formula  space group  system  functional  remark  result  experiment
hydrogen bromide phase III  -  -  r2SCAN+D3(BJ)  -  b 5.243 Å; calculated density 3.060 g/cm3; average distance from each atom to its closest neighbor 1.450 Å; shortest interatomic distance involving H 1.450 Å  a = 6.12, b = 5.44, c = 5.614 Å (diffraction, on the paper's own axes); HBr (cubic, Fm-3m): density 2.78 g/cm³ (100 K)
TiSiO4 (titanium orthosilicate)  Fmmm  under 6 GPa pressure  PBE  -  b 12.99 Å; calculated density 1.894 g/cm3; average distance from each atom to its closest neighbor 1.667 Å  -
AgCu7O4  C2/m  -  PBE  doubtful  b 5.964 Å  -
GaN (gallium(III) nitride)  Fmm2  -  rev-vdW-DF2  doubtful  b 6.144 Å  -
MgPbZr2S6  Pmm2  +1% (100) biaxial strain  PBEsol  -  b 10.06 Å; lattice parameter c 6.355 Å  -
CdCoO2  Pmc21  FM state  PBEsol  doubtful  b 5.775 Å  -
ZrTi3Si4  Pmm2  -  PBEsol  doubtful  b 7.491 Å; lattice parameter c 4.435 Å; average distance from each atom to its closest neighbor 2.605 Å  -
CuBiCl4  Cmmm  -  PBE  doubtful  b 9.750 Å; lattice parameter c 3.861 Å  -
SnC3O8  C2/m  -  LDA  doubtful  b 4.954 Å; β (conventional cell) 93.70 deg  -
SiTiN2F2  Cmmm  -  PBE+D3(BJ)  doubtful  b 7.557 Å  -
AuGaI4  C2/m  under 3 GPa pressure  PBE+D3(BJ)  -  b 3.978 Å; calculated density 7.163 g/cm3; average distance from the Ga site to its 6 nearest neighbors 2.804 Å  -
ordered MnS0.5Te0.5  Pm  ε_[100] = +0.75%, uniaxial  PBEsol  -  b 4.024 Å; lattice parameter c 6.926 Å; calculated density 5.123 g/cm3; average distance from each atom to its closest neighbor 2.370 Å; minimum first-shell coordination distance d_min of Mn 2.269 Å; maximum distance from Mn to its first-shell neighbors 2.323 Å  -
Cd3CTe  Pmmm  under 2 GPa pressure  PBE  doubtful  b 4.340 Å; minimum first-shell coordination distance d_min of C 2.170 Å; maximum distance from C to its first-shell neighbors 2.170 Å  -
Zn3GeO4  Cm  at 8 GPa  PBEsol  -  b 5.338 Å; calculated density 5.871 g/cm3; dilatation ΔV/V -7.566 %  -
ordered MgTe0.5S0.5  Cm  -  r2SCAN  doubtful  b 12.82 Å  -
lithium formate monohydrate (LiCH3O3)  -  -1.5% (001) biaxial strain  PBE+D3(BJ)  doubtful  b 6.301 Å  LiCH3O3 (Pna21): a = 9.986, b = 6.488, c = 4.852 Å (single crystal, 290 K, single-crystal X-ray diffraction, on the paper's own axes)